Simulation summary

According to r²SCAN-L, F$_6$LiRhSr (space group P312, trigonal) (remark: doubtful) has an electron effective mass m* of 6.78 m₀.
At the MACE-MPA-0 (machine-learned potential) level, Al$_2$SSe$_2$ (space group I4$_1$md, tetragonal) shows an E$_f$ of -0.91 eV atom⁻¹.
At the HSE06 hybrid DFT level, Ga$_4$Ta$_3$V (space group Cm, monoclinic) shows a density of states within about 0.4 eV of the Fermi energy of 0.258 states/eV per atom.
According to r2SCAN meta-GGA, ordered Mg$_{0.75}$Zn$_{0.25}$O (space group Pmmm, orthorhombic) (-2.4% biaxial strain in the (001) plane) has an a-axis length of 2.913 Å, a lattice constant b of 4.112 Å, a lattice parameter c of 6.046 Å, a ρ of 4.638 g/cm³, an avg. NN distance r$_{NN}$ of 2.056 Å and a minimum first-shell coordination distance d$_{min}$ of Mg of 2.056 Å.
According to M08-SO, MgZnTl2F6 (space group Fm-3m) has a calculated band-gap energy of 7.46 eV.
According to DFT (PBEsol), antifluorite ORb$_2$ has an atomic volume of 25.1 Å³ per atom. In experiments on ORb2 (Fm-3m), the volume is 25.52 Å³/atom (diffraction).
At the DFT (PBEsol) level, F$_6$InMgTlZn (space group F-43m, cubic) shows a calculated band-gap energy of 2.82 eV.
At the r2SCAN meta-GGA level, AsBiCa$_2$K$_2$ (space group P4mm, tetragonal) (+1.5% biaxial strain in the (001) plane) shows an energy relative to the unstrained structure of 1.765 meV/atom and an average in-plane stress (tensile positive) of 0.493 GPa.